silver indium sulfide (AgInS2) [No. 33] by DFT-HSE06 => theoretical lowest direct bandgap 1.61 eV; vs measured: band gap = 1.98 eV (300 K, polarized electroreflectance)
Li2TlMgSbSe4 [Cm] by DFT-HSE06 => theoretical lowest direct bandgap 1.07 eV
Tl6WO12 [R-3] by DFT-HSE06 => theoretical lowest direct bandgap 1.36 eV
K2Pb2Te3 [No. 15] by DFT-HSE06 => theoretical lowest direct bandgap 1.17 eV, theoretical SOC-corrected band gap 0.64 eV
SrCu2GeSe2S2 [No. 152] by DFT-HSE06 => theoretical lowest direct bandgap 2.05 eV
YSc3Pt4Sb4 [P-43m] by DFT-HSE06 => theoretical lowest direct bandgap 0.93 eV, theoretical SOC-corrected band gap 0.76 eV
1T-hafnium diselenide by DFT-HSE06 => theoretical lowest direct bandgap 2.26 eV, theoretical SOC-corrected band gap 0.96 eV; vs measured: smallest direct gap = 2.02 eV (1T, reflectivity), band gap = 1.1 eV
TlIn3O3(OH)5F [No. 31] by HSE06+D3 => theoretical lowest direct bandgap 2.49 eV, theoretical SOC-corrected band gap 2.46 eV, D_calc 6.34 g cm⁻³, signed distance to the hull of all other phases (positive above) 16 meV/atom
In3GaSe4S2 [No. 141] by DFT-HSE06 => theoretical lowest direct bandgap 1.38 eV
indium molybdate (In2Mo3O12) [No. 15] by DFT-HSE06 => theoretical lowest direct bandgap 4.42 eV
Sr3LuInO6 [No. 167] by DFT-HSE06 => theoretical lowest direct bandgap 5.01 eV, theoretical SOC-corrected band gap 4.77 eV
Ru2TeS3 [No. 146] by DFT-HSE06 => theoretical lowest direct bandgap 1.72 eV
Li7Ag2As3 [P63/mcm] by DFT-HSE06 => theoretical lowest direct bandgap 0.21 eV, theoretical SOC-corrected band gap 0.14 eV
Ra4TiO6 [Amm2] by DFT-HSE06 => theoretical lowest direct bandgap 3.38 eV
zinc sulphate (ZnSO4) [No. 33] by DFT-HSE06 => theoretical lowest direct bandgap 6.28 eV, D_calc 3.68 g cm⁻³, signed distance to the hull of all other phases (positive above) 21 meV/atom; vs measured: ZnSO4 (Pnma): density = 3.8 g/cm³
CrSi2O7 [No. 5] by DFT-HSE06 => theoretical lowest direct bandgap 4.22 eV
cristobalite-type boron phosphate [No. 82] by DFT-HSE06 => theoretical lowest direct bandgap 9.76 eV
MgZnBe2Te4 [C2221] by DFT-HSE06 => theoretical lowest direct bandgap 2.69 eV
HfZr2O6 [No. 29] by DFT-HSE06 => theoretical lowest direct bandgap 5.64 eV
Ba2TiO3(TeO3) [No. 146] by DFT-HSE06 => theoretical lowest direct bandgap 3.94 eV
Cd4Te3Se [No. 121] by r2SCANh => theoretical lowest direct bandgap 1.56 eV, theoretical SOC-corrected band gap 1.32 eV, D_calc 5.64 g cm⁻³, signed distance to the hull of all other phases (positive above) 7 meV/atom
SrIr2As2 [No. 154] by DFT-HSE06 => theoretical lowest direct bandgap 0.56 eV, theoretical SOC-corrected band gap 0.40 eV
CsSiAsTe [C2/c] by DFT-r2SCAN => theoretical lowest direct bandgap 0.78 eV
hexagonal germania by DFT-HSE06 => theoretical lowest direct bandgap 5.53 eV; vs measured: band gap = 6.6 eV (hexagonal, quartz type)
AgReN2 [No. 187] by DFT-HSE06 => theoretical lowest direct bandgap 1.80 eV, theoretical SOC-corrected band gap 1.12 eV
Cu2HgGeSe3S [Cm] by DFT-HSE06 => theoretical lowest direct bandgap 0.68 eV, D_calc 6.15 g cm⁻³, signed distance to the hull of all other phases (positive above) 6 meV/atom
Ag2HgGeTe2Se2 [C2] by DFT-HSE06 => theoretical lowest direct bandgap 0.58 eV, theoretical SOC-corrected band gap 0.43 eV
AgCuSc2O4 [R-3m] by DFT-HSE06 => theoretical lowest direct bandgap 3.50 eV, theoretical SOC-corrected band gap 3.10 eV
InAlN2 [No. 8] by DFT-HSE06 => theoretical lowest direct bandgap 2.70 eV, theoretical SOC-corrected band gap 2.69 eV; vs measured: Al0.5In0.5N (alloy, wurtzite, P63mc): optical gap = 2.56 eV (film, sputtered on sapphire, degenerate n-type 10^20-10^21 cm-3, Burstein-Moss shifted)
terbium(III) oxide (Tb2O3) [No. 12] by DFT-HSE06 (remark: 4f levels left out) => theoretical lowest direct bandgap 5.66 eV; vs measured: Tb2O3 (Ia-3): band gap = 3.7 eV
Ca2OSe [No. 47] by DFT-HSE06 => theoretical lowest direct bandgap 2.64 eV, theoretical SOC-corrected band gap 2.61 eV
In4Se5S [No. 119] by DFT-HSE06 => theoretical lowest direct bandgap 1.30 eV